1. lanthanum oxybromide [#129]: vdW-DF-cx calculated smallest direct gap 3.760 eV [experiment: band gap = 5.35 eV (powder, diffuse reflectance)]
2. HgMg$_{2}$SSe$_{2}$ [#36]: r2SCAN50 calculated smallest direct gap 5.021 eV